HfRhCuZn in F-43m, (110) facet, film thickness 10.9 Å by r2SCAN+SOC -> electron work function 4.3 eV
Ba2Pt2Al in R-3m, (10-10) facet, film thickness 5.0 Å by SCAN+rVV10 -> calculated band-gap energy 0.0 eV
Pd8Al2Sb in C2/m, (100) surface, 6.6 Å film by HSE03 -> DOS near EF (about ±0.2 eV) 0.341 states/eV per atom
WNi2Cu in P4/mmm by DFT (PBEsol) -> atomic volume 12 A^3/atom
YNbN2 in Pnma by SevenNet-0 (machine-learned potential) -> atomic volume 13 A^3/atom
cuprite (Cu2O), (311) facet, film thickness 3.8 Å by r2SCAN+D4 -> electron affinity χ 4.3 eV [measured: Cu2O (cuprite, Pn-3m): electron affinity 3.1 eV (300 K, approximate value)]
kesterite-type Cu2ZnGeS4, In substituting for Cu (In_Cu) (site 1 of 2), site fraction 1/8 by mBEEF -> calculated maximum gap around the Fermi energy 0.433 eV, calculated HOMO-LUMO gap 0.000 eV [measured: undoped Cu2ZnGeS4 (I-4): band gap 2.25 eV (single crystal, spectroscopic ellipsometry at room temperature)]
Ti5Ta3C4 in Cm by r2SCAN meta-GGA -> DOS near EF (about ±0.4 eV) 0.583 states/eV per atom